Simulation summary

Task: estimate the LDA result for an ultrathin sheet of ordered W$_{0.5}$Mo$_{0.5}$SSe.
Answer: ionization potential 5.9 eV

Task: estimate the HSE03 result for SiC$_{7}$ in P$\bar{4}$3m, No. 215.
Answer: calculated smallest direct gap 3.756 eV

Task: estimate the HSEsol result for TaPb$_{2}$BiO$_{6}$ in Pmm2, No. 25.
Answer: calculated band gap 2.2 eV

Task: estimate the GW (G0W0@PBE) result for SnZrSSe$_{3}$ in P3m1, No. 156 (+2% equibiaxial strain in (0001)).
Answer: calculated band gap 1.0 eV

Q: What does PBEsol give for rock-salt HfC in Fm-3m (+2% biaxial strain in the (001) plane)?
A: The volume is 13 Å³/atom.

Task: estimate the PBEsol result for Pt$_{4}$ZrSr in F$\bar{4}$3m, No. 216 (+0.75% equibiaxial strain in (110)).
Answer: density 14.51 g/cm³, mean distance to the nearest neighbour 2.815 Å, shortest distance from Pt to its first shell of neighbours 2.659 Å, longest distance from Pt to its first shell of neighbours 2.707 Å and strain normal to the (110) plane -0.805 %

Q: What does PBEsol give for K$_{2}$SbNbO$_{6}$ in Pm, No. 6 (+4.5% [100]/[010] shear strain) (remark: doubtful: it relaxed to a cell whose proportions differ from the given one's by over 8%)?
A: The electron effective mass is 0.25 m_e.

Q: What does r2SCAN+D3(BJ) give for ordered InSe$_{0.75}$S$_{0.25}$ in R3m, No. 160?
A: The hole mass (harmonic mean over directions) is 0.179 m_e.

Task: estimate the PBEsol result for Ga5P3As2 in Cm.
Answer: density 4.661 g/cm³, mean distance to the nearest neighbour 2.371 Å, lattice constant a 12.95 Å, lattice constant b 3.909 Å, lattice constant c 9.564 Å and β of the conventional cell 119.5 °

Measurements on unstrained BaTiO3 (P4mm) find an electron mass of 6.5 m_e.
Task: estimate the optB86b-vdW result for tetragonal BaTiO3 in P4mm (+1% uniaxial strain along [100]).
Answer: electron effective mass 0.63 m_e

Q: What does PBEsol give for TiTaCo3Al3 in R-3m?
A: The formation energy is -0.3 eV/atom.

Task: estimate the SCAN result for In3AlNSb3 in Pmm2 (-1% biaxial strain in the (001) plane).
Answer: calculated band gap 0.0 eV

Task: estimate the PBE+D3(BJ) result for Ag2CdGeSe4 in Fmm2.
Answer: volume 26 Å³/atom

In experiments on unstrained SiO2 (quartz, P3121), the band gap is 9.0 eV (approximate).
Q: What does HSE06@PBE give for beta-quartz silica (under uniaxial strain of +1.5% in the [1$\bar{1}$00] direction)?
A: The calculated band gap is 7.5 eV.

Experimentally, unstrained LiF (Fm-3m) has a highest zone-centre phonon of 305.2 cm⁻¹.
Task: estimate the PBEsol result for wurtzite LiF in P63mc (+2% biaxial strain in the (0001) plane, other dimensions held) (remark: without LO-TO splitting).
Answer: highest zone-center phonon 506 cm-1

Q: What does HSEsol give for In$_{2}$BiYO$_{6}$ in P$\bar{3}$m1, No. 164?
A: The calculated band gap is 2.2 eV.